Computed values

## LaBiAl2O6 (R3), +3% biaxial strain in the (0001) plane, other dimensions held
GGA-PBEsol results
softest optical mode frequency at q = 0 (negative if unstable): 76.33 1/cm
one-third of the trace of the high-frequency dielectric tensor: 5.510
n∞ (orientational average): 2.347

## Ca1 Cu2 Pt3 (#191)
TM results
remark: doubtful
density of states within about 0.2 eV of the Fermi energy: 0.539 states/eV per atom

## 4H hexagonal metallic silver, +2% biaxial strain in the (0001) plane, other dimensions held
PET-OMAD-S (machine-learned potential) results
remark: without LO-TO splitting
top zone-centre optical mode: 167 1/cm

## indium(II) telluride (InTe) (#42)
HSE06+D3(BJ) results
remark: doubtful: it includes the strain energy of another functional's geometry
formation energy per atom: -0.3 eV/atom
lab value: InTe (I4/mcm): formation enthalpy = -71.2 kJ/mol (298.15 K, direct synthesis in a calorimetric bomb)

## Mg1 Pb1 S1 Se1 (#115)
MGGAC results
hole effective mass mh* harmonically averaged over directions: 0.563 m0

## ruthenia (RuO2) (#136), +3.6% shear strain between [110] and [001]
rVV10 results
density of states within about 0.2 eV of the Fermi energy: 0.619 states/eV per atom
strain energy: 4.698 meV/atom
shear stress τ: 3.857 GPa

## Cu2 S2 Se2 Si1 Zn1 (#42), at 4 GPa
HSE results
softest optical mode frequency at q = 0 (negative if unstable): 67.77 1/cm

## Au2 Mn1 (#71), on the lattice of MnPt2
TPSS results
magnetization M: 1.3 Bohr magnetons per atom
lab value: unstrained Au2 Mn1 (tetragonal, I4/mmm): saturation moment per atom = 1.16 μB (in a saturating field, field-induced ferromagnetic state, extrapolated to infinite field and 0 K, magnetization)

## K1 Na2 O4 V1 (#121)
r2SCAN+D3(BJ) results
formation energy per atom: -2.4 eV/atom

## Co1 Ga1 Ir1 Sc1 (#216)
WC results
remark: without LO-TO splitting
top zone-centre optical mode: 285 1/cm

## Ag2 Au1 In1 (#99)
HSE results
remark: doubtful
average electron speed at the Fermi level: 12.69 10⁵ m/s

## ordered In0.75Ga0.25Te0.25S0.75 (#6), +0.5% biaxial strain in the (001) plane
GGA-PBEsol results
softest optical mode frequency at q = 0 (negative if unstable): 38.93 1/cm

## Ag2 Cd1 Ge1 Se2 Te2 (#5)
MS0 results
energy relative to the composition-weighted average of Ag2CdGeTe4 and Ag2CdGeSe4 in their I-42m forms: 6.552 meV/atom

## Cs1 F4 K1 O2 W1 (#8)
PET-OMat-S (machine-learned potential) results
remark: doubtful: it relaxed to a cell whose proportions differ from the given one's by over 8%
volume: 20 Å³ per atom

## Cd2 In1 K1 Se4 (#121), +2% biaxial strain in the (001) plane
HSE results
remark: doubtful: it relaxed to a cell whose proportions differ from the given one's by over 8%
volume: 32 Å³ per atom

## ordered Ge0.5Sn0.5S0.75Se0.25 (#160)
PET-OMAD-S (machine-learned potential) results
volume: 22 Å³ per atom

## In1 N3 Sc1 Y1 (#156)
GGA-PBEsol results
G_Hill: 106.0 GPa
polycrystalline Young's modulus (Hill): 267.0 GPa
c11: 355.2 GPa
c12: 112.6 GPa
c13: 97.66 GPa

## CaCuO2 (P4/mmm)
r2SCAN+rVV10 results
density of states within about 0.2 eV of the Fermi energy: 0.171 states/eV per atom
average electron speed at the Fermi level: 6.843 10⁵ m/s

## ordered PbSi0.25Ge0.75 (#156), -2.25% biaxial strain in the (10-10) plane
HSE results
density of states within about 0.2 eV of the Fermi energy: 0.054 states/eV per atom
strain energy: 9.662 meV/atom
mean in-plane stress σ∥ (positive = tensile): -2.296 GPa

## Cu4 In1 Lu1 (#216), +3.6% biaxial strain in the (001) plane
HSE results
volume: 16 Å³ per atom

## As1 Rb1 Zn1 (#187)
r²SCAN results
cell length a: 4.228 Å
c: 5.494 Å
D_calc: 4.407 g cm⁻³
mean nearest-neighbour (NN) spacing: 2.852 Å

## Ir1 Mg1 Ti1 Zn1 (#216)
optB88-vdW results
softest optical mode frequency at q = 0 (negative if unstable): 107.1 1/cm

## As1 Au1 Cs1 K1 (#40), on the lattice of RbKAuAs
HSE results
calculated bandgap energy: 1.7 eV

## palladium monotelluride (PdTe) (#160)
r²SCAN results
volume: 23 Å³ per atom
lab value: PdTe (P63/mmc): volume = 21.17 Å³/atom (diffraction)